According to DFT-LDA, C4H10F4SiS2 (P21/c) has a volume per atom of 9.0 Å³/atom.
According to DFT (PBEsol), trigonal GaAlB2P4 (P3m1, No. 156) has a volume per atom of 15.7 Å³/atom.
At the DFT (r2SCAN) level, orthorhombic MoCoNi2Si5 (Imm2, No. 44) shows a volume per atom of 13.3 Å³/atom.
At the optPBE-vdW level, tetragonal Mg5La (P4/mmm, No. 123) shows a volume per atom of 25.5 Å³/atom.
According to DFT (r2SCAN), Hf2CrIr (P4/mmm) has a volume per atom of 17.0 Å³/atom.
According to SevenNet-l3i5 (machine-learned potential), Ni5GaP (P4/mmm) has a volume per atom of 11.6 Å³/atom.
At the DFT (r2SCAN) level, rhombohedral Pb7S5Se2 (R-3m, No. 166) shows a volume per atom of 27.4 Å³/atom.
At the PET-OMat-S (machine-learned potential) level, B2 TiCo (Pm-3m) shows a volume per atom of 13.3 Å³/atom.
At the OFR2 level, ScZr2As (Cmcm) shows a volume per atom of 20.7 Å³/atom.
At the DFT (PBEsol) level, tetragonal Ru2PtAl3 (P4/mmm, No. 123) (at 10 GPa) shows a volume per atom of 12.9 Å³/atom.
According to r2SCAN+D3(BJ)-ATM, Ta5RuGe2 (P-4m2) has a volume per atom of 16.2 Å³/atom.
According to rVV10, W4Te7S (Pm) (-1.5% biaxial strain in the (001) plane) has a volume per atom of 25.7 Å³/atom.
At the DFT (PBEsol) level, monoclinic lanthanum disilicate (La2Si2O7) (C2/m, No. 12) shows a volume per atom of 14.5 Å³/atom. When La2Si2O7 (P-1) is measured, the volume is 13.17 Å³/atom (diffraction).
According to hybrid DFT (HSE06), hexagonal calcium iridate (CaIrO3) (P6_322, No. 182) has a volume per atom of 13.5 Å³/atom. Experiment gives CaIrO3 (Cmcm) a volume of 11.34 Å³/atom (diffraction).
According to PET-OMAD-S (machine-learned potential), Al2Ga2PAs3 (F-43m) has a volume per atom of 22.2 Å³/atom.
According to TPSS, trigonal SrZrTeO6 (P312, No. 149) (at 3 GPa) has a volume per atom of 14.7 Å³/atom.
According to MS0, Ba2Ag2ZrSe4S (Cm) has a volume per atom of 26.4 Å³/atom.
According to DFT (r2SCAN), trigonal Zn8S5Se2Te (P3m1, No. 156) (+1.5% biaxial strain in the (0001) plane) has a volume per atom of 21.8 Å³/atom.
According to DFT (PBEsol), monoclinic Mg2Sc2MnS6 (C2/m, No. 12) has a volume per atom of 18.8 Å³/atom.
At the r2SCAN+D3(BJ) level, triclinic C8H6N2O2Te4 (P-1, No. 2) shows a volume per atom of 14.5 Å³/atom.
According to PET-OMat-S (machine-learned potential), antifluorite lithium sulphide has a volume per atom of 15.4 Å³/atom. Measurements on Li2S (Fm-3m) find a volume of 15.62 Å³/atom (diffraction).
At the GFN1-xTB (tight binding) level, monoclinic TaWMo2S8 (Cm, No. 8) (-3.6% biaxial strain in the (100) plane) shows a volume per atom of 16.1 Å³/atom.
At the SevenNet-0 (machine-learned potential) level, orthorhombic NbCrMo4 (Cmmm, No. 65) shows a volume per atom of 15.7 Å³/atom.
At the DFT (r2SCAN) level, orthorhombic TaNbO5 (Pmc2_1, No. 26) shows a volume per atom of 17.2 Å³/atom.